Simulation summary

YMn2GeSi (space group I4mm) was studied in PBEsol+U, where its computed bandgap energy equals 0.00 eV. Within r2SCAN, Mn6Ga2SnSi3 (space group Cmmm) (remark: doubtful: it relaxed to a cell whose proportions differ from the given one's by over 8%) is found to have a D(E) averaged from about 0.4 eV below to about 0.4 eV above EF of 0.542 states/eV per atom, a near-EF spin polarization of 4.00 %, a modulus of rigidity (Hill average) of 50.31 GPa, a Young's modulus (Voigt–Reuss–Hill average) of 120.8 GPa, a highest phonon frequency at q = 0 for the cell used in the calculation of 334.2 1/cm and a maximum spin magnetic moment on a single atom of 3.084 Bohr magnetons. BaAg2GeSSe3 (space group P1) (+1% strain applied along the [100] axis) was studied in PBEsol (remark: without LO-TO splitting), where its top zone-centre optical mode equals 358 1/cm. Within HISS, MnReGa2Si2 (space group Imma) is found to have a mean atomic volume of 12.8 Å³ per atom. Within r2SCAN, Cd4MgSe4Te (space group Imm2) (remark: without LO-TO splitting) is found to have a top zone-centre optical mode of 292 1/cm. HfZrZnIn (space group I4/mmm) (at 5 GPa) was studied in PBEsol, where its computed bandgap energy equals 0.00 eV. Within PBEsol, A15 V3Si (space group Pm-3n) (-0.8% strain applied along the [111] axis) is found to have a minimum optical phonon frequency ω_min at the Γ point (imaginary modes negative) of 107.1 1/cm. Within MS2, ScPd2Ag (space group P4/mmm) (on the lattice of ScPd2Cu) is found to have a D(E) averaged from about 0.2 eV below to about 0.2 eV above EF of 0.160 states/eV per atom and a mean Fermi speed of 4.220 10⁵ m/s. Within r2SCAN, LiCaP (space group P-6m2) (remark: doubtful) is found to have a harmonic mean of the directional hole effective masses of 0.841 m_e. BaCaSe2 (space group P6_3/mmc) (same cell size and shape as BaCaS2) was studied in HSE06, where its computed lowest direct band-gap energy E_dir equals 3.246 eV. V6N (space group P-31m) was studied in HSE06, where its D(E) averaged from about 0.2 eV below to about 0.2 eV above EF equals 0.927 states/eV per atom. GeSi2C3 (space group Cm) (biaxial ε∥ = -1%, (001) plane) was studied in PBEsol, where its mean atomic volume equals 11.1 Å³ per atom. Nb2HfC3 (space group Immm) was studied in PBEsol, where its mean atomic volume equals 11.4 Å³ per atom. Hf2Zr3Rh (space group R-3m) was studied in PBEsol, where its electrical resistivity at 300 K equals 71.9 uOhm cm. 1T-PdSe2 (-1% strain applied along the [0001] axis) was studied in MACE-MPA-0 (machine-learned potential) (remark: without LO-TO splitting), where its top zone-centre optical mode equals 192 1/cm. Experiment gives unstrained PdSe2 (orthorhombic puckered pentagonal layered, Pbca) a highest zone-centre phonon of 271.5 cm⁻¹ (300 K, Raman). AgBi3S6 (space group P-1) (-0.8% strain applied along the [010] axis) was studied in PBEsol, where its mean atomic volume equals 23.9 Å³ per atom. wolframite-type NiMoO4 (+2.4% strain applied along the [100] axis) was studied in HSE06 (remark: not the ground state), where its cell parameter a equals 4.714 Å, its cell length b equals 5.637 Å, its cell parameter along the c axis equals 4.822 Å, its mass per unit volume equals 5.666 g/cm³, its ⟨dNN⟩ equals 1.851 Å and its shortest O–neighbor distance in the first coordination shell equals 1.772 Å. Within r2SCAN, HfN (space group P-62m) is found to have a minimum optical phonon frequency ω_min at the Γ point (imaginary modes negative) of 100.4 1/cm. Y2Ag2Se3S (space group Cm) (at 2 GPa) was studied in mBEEF, where its mean atomic volume equals 24.9 Å³ per atom. V2RhSi2 (space group P4/mbm) was studied in HISS, where its D(E) averaged from about 0.2 eV below to about 0.2 eV above EF equals 0.407 states/eV per atom. Within DD-PBE0+SOC, Sr2AuBiO6 (space group C2/m) is found to have a computed bandgap energy of 3.22 eV. KLu2NbO6 (space group R3) was studied in PBEsol, where its mean atomic volume equals 13.9 Å³ per atom. Within HSE06, SrMg2P2 (space group P-3m1) (+2.4% strain applied along the [0001] axis) is found to have a computed lowest direct band-gap energy E_dir of 2.801 eV. Within rVV10, Se (space group C2/m) (2 GPa) is found to have a minimum optical phonon frequency ω_min at the Γ point (imaginary modes negative) of 69.39 1/cm. Al6AsSb5 (space group P3m1) was studied in PBEsol, where its compression modulus equals 56 GPa. K2ZnCl4 (space group I4/mmm) was studied in r2SCAN, where its minimum optical phonon frequency ω_min at the Γ point (imaginary modes negative) equals 64.74 1/cm. BaRhO6I (space group P312) (+6.75% [11-20]/[0001] shear strain) was studied in r2SCAN+D3(BJ), where its minimum optical phonon frequency ω_min at the Γ point (imaginary modes negative) equals 60.98 1/cm, its ⟨ε∞⟩ equals 4.326 and its polarization-averaged long-wavelength refractive index equals 2.080. Within TASK, Rb2PdF3Cl (space group Amm2) (remark: doubtful) is found to have a harmonic mean of the directional hole effective masses of 2.507 m_e. KRb3Cl4F4 (space group Amm2) was studied in SevenNet-l3i5 (machine-learned potential), where its transverse acoustic velocity vT in polycrystalline form equals 1.545 km/s and its Debye temperature ΘD from the average sound velocity equals 174.8 K. CaO (space group P63/mmc) was studied in PBEsol (remark: without LO-TO splitting), where its top zone-centre optical mode equals 523 1/cm. In the lab, CaO (Fm-3m) shows a highest zone-centre phonon of 311 cm⁻¹. Within WC, Cs2AlF5 (space group P4/mmm) is found to have a mean atomic volume of 20.5 Å³ per atom. In the lab, Cs2AlF5 (Pmn21) shows a volume of 19.29 Å³/atom (295 K, diffraction). B2 LiPd (biaxial ε∥ = +2%, (111) plane) was studied in LDA, where its minimum optical phonon frequency ω_min at the Γ point (imaginary modes negative) equals 379.4 1/cm.